DFT results

With GGA-PBE, we obtain for neutral V$_{\mathrm{Te}}$ in Hf$_{2}$SSe$_{2}$Te [P3m1] (biaxial ε$_{∥}$ = +1.2%, (0001) plane in the ordered lattice's basis, cell size 24 atoms, μ$_{i}$ at pure-element values) (remark: doubtful: it includes the strain energy of another functional's geometry) an energy of formation of 2.68 eV.
With GGA-PBE, we obtain for Ta$_{\mathrm{Mo}}$ (next to 8 Mo, 5 Nb and 1 Ti) in TiNb$_{2}$Mo$_{5}$ [Cm] ((001) biaxial strain ε$_{∥}$ = -2.4% (ordered-cell indexing), 5% Ta) a mean density of states in a window of roughly ±0.4 eV centred on E$_{F}$ of 0.726 states/eV per atom.
Measurements on TiO2 (rutile, P42/mnm) find an electron affinity of 4 eV (single crystal, derived from Au barrier height, assuming effective mass 9 m0, Au Schottky barrier). With LDA, we obtain for the (110) facet of rutile (titanium dioxide) (film thickness 9.7 Å) an electron affinity of 6.36 eV.
Calculations on InGaSbAs [Pm] with GGA-PBE yield a mean Sb–neighbor distance (4 nearest neighbors) of 2.751 Å and a mean As–neighbor distance (4 nearest neighbors) of 2.631 Å.
With revPBE, we obtain for neutral V$_{\mathrm{Au}}$ in LaAu$_{2}$ [Imma] (24-atom supercell, La-rich conditions) (remark: doubtful: it includes the strain energy of another functional's geometry) an energy of formation of 0.07 eV.
Calculations on Si$_{2}$GeC [P3m1] with rSCAN yield a mean density of states in a window of roughly ±0.4 eV centred on E$_{F}$ of 0.195 states/eV per atom.
With GGA-PBEsol, we obtain for InGaP$_{2}$ [Cm] a mean In–neighbor distance (4 nearest neighbors) of 2.524 Å.
With GGA-PBEsol, we obtain for neutral In$_{\mathrm{Te}}$ in indium monotelluride [I4/mcm] (32-atom supercell, In-rich conditions) an energy of formation of 0.84 eV.
With GGA-PBE, we obtain for a GeSiO$_{4}$(010) slab [P2$_{1}$2$_{1}$2] (film thickness 9.4 Å) a surface energy σ of 0.97 J/m^2.
In the lab, TiN (Fm-3m) shows a volume of 9.51 Å³/atom (diffraction). With LDA, we obtain for rock salt titanium nitride a mean atomic volume of 9.2 Å³ per atom.
With LDA, we obtain for neutral V$_{\mathrm{Si}}$ (site 1 of 2) in GeSi$_{5}$N$_{8}$ [I$\bar{4}$] (56-atom host supercell) a theoretical largest energy gap near the Fermi level of 3.154 eV and a theoretical HOMO-LUMO gap of 0.240 eV.
Calculations on neutral C$_{\mathrm{Si}}$ (site 1 of 2) in Ge$_{3}$Si$_{2}$C [P3m1] (24 atoms per supercell, pure elements as reference) with GGA-PBE yield an energy of formation of 1.27 eV.
Calculations on Si$_{\mathrm{Ga}}$ (next to 1 Ga and 3 Se) in InGa$_{3}$Se$_{2}$S$_{2}$ [P3m1] (on 1 of 12 sublattice sites) with PBE+D3(BJ) yield a lattice parameter a of 3.756 Å, a c-axis lattice parameter of 15.62 Å, an average nearest-neighbor distance at the 4-coordinate dopant site of 2.386 Å and a relative change in volume per atom of -0.849 %.
With LDA, we obtain for KRbAgAlF6 [F-43m] (remark: doubtful) a hole effective mass (harmonic mean over directions) of 5.376 mₑ and a frequency of the highest optical mode at Γ in the computed cell of 587.5 cm-1.
With SevenNet-l3i5 (machine-learned potential), we obtain for Sc$_{4}$In$_{2}$Al$_{3}$GaN$_{10}$ [Cm] a mean atomic volume of 10.8 Å³ per atom.
Experiment gives LiAg (Pm-3m) a volume of 15.90 Å³/atom (diffraction). Calculations on LiAg [P6$_{3}$/mmc] with PW91 yield a mean atomic volume of 16.6 Å³ per atom.
With PET-OMat-S (machine-learned potential), we obtain for a VSnO$_{4}$(100) slab [Cmmm] (film thickness 9.7 Å) a surface energy σ of 1.19 J/m^2.
Calculations on the (001) surface of rutile VO2 [P42/mnm] (4.3 Å film) with vdW-DF2 yield a mean density of states in a window of roughly ±0.2 eV centred on E$_{F}$ of 0.268 states/eV per atom, a near-E$_{F}$ spin polarization of 99.65 % and a maximum site-projected spin moment of 0.818 Bohr magnetons.
Calculations on the (100) surface of SnPb2CGe2 [I-4m2] (6.2 Å film) with GGA-PBEsol yield an average nearest-neighbor distance of 2.400 Å, a film thickness measured between the outermost atomic centers of 5.352 Å and a minimum nearest-neighbour distance of 1.275 Å.
With LDA, we obtain for a neutral N vacancy in HfNbN2 [P3m1] (36-atom cell, from the pure elements) (remark: doubtful: it includes the strain energy of another functional's geometry) an energy of formation of 4.24 eV.
Experiment gives Ge (Fd-3m) a volume of 22.63 Å³/atom (diffraction). With GGA-PBE, we obtain for hexagonal-diamond germanium [P6$_{3}$/mmc] a mean atomic volume of 24.0 Å³ per atom.
Calculations on the (111) surface of CoAl3 [Pm-3m] (6.5 Å film) with GGA-PBE yield a mean density of states in a window of roughly ±0.2 eV centred on E$_{F}$ of 0.651 states/eV per atom.
Calculations on a NiPt(11$\bar{2}$0) slab [R$\bar{3}$m] (film thickness 5.3 Å) with LDA yield a surface energy σ of 2.59 J/m^2.
With PW91, we obtain for Sn$_{3}$CdSeTe$_{3}$ [Pmmm] a mean density of states in a window of roughly ±0.4 eV centred on E$_{F}$ of 0.180 states/eV per atom.
With GGA-PBEsol, we obtain for Te$_{\mathrm{I}}$ in Ta$_{2}$Se$_{8}$I [I422] (on 1 of 4 sublattice sites) a lattice parameter a of 9.338 Å, a c-axis lattice parameter of 12.75 Å, an average nearest-neighbor distance at the 4-coordinate dopant site of 2.993 Å and a relative change in volume per atom of -1.708 %.
With GGA-PBE, we obtain for Li3Mg5 [Im-3m] a mean atomic volume of 21.0 Å³ per atom.
Calculations on a (001) slab of cesium iodide (ca. 12 Å thick, outermost cesium exchanged for rubidium) with HSE06@PBE yield a theoretical E$_{g}$ (direct) of 4.633 eV.
With GGA-PBEsol, we obtain for MnReGe$_{2}$ [P2$_{1}$] a lattice parameter a of 4.808 Å, a length of lattice vector b of 4.762 Å, a c-axis lattice parameter of 4.809 Å, a mass per unit volume of 11.65 g/cm^3, an average nearest-neighbor distance of 2.413 Å and a conventional unit cell angle β of 90.63 degrees.
Calculations on a freestanding sheet of W$_{3}$MoTe$_{7}$Se [Pm] (1-layer slab) with PBE+D3(BJ) yield a cleavage energy E$_{cl}$ of 0.58 J/m^2.
Experiment gives BC2N (phase not stated) a band gap of 2.0 eV. With MS2, we obtain for BC$_{2}$N [P222$_{1}$] a theoretical band gap of 2.68 eV.
With HSE06, we obtain for a freestanding sheet of SnGeSSe$_{3}$ (remark: doubtful) an electron affinity of 5.35 eV.
Calculations on the (110) surface of RuCoPtNi [P4mm] (3.7 Å film) with r²SCAN (remark: doubtful) yield a net magnetization of 1.06 μ_B/atom.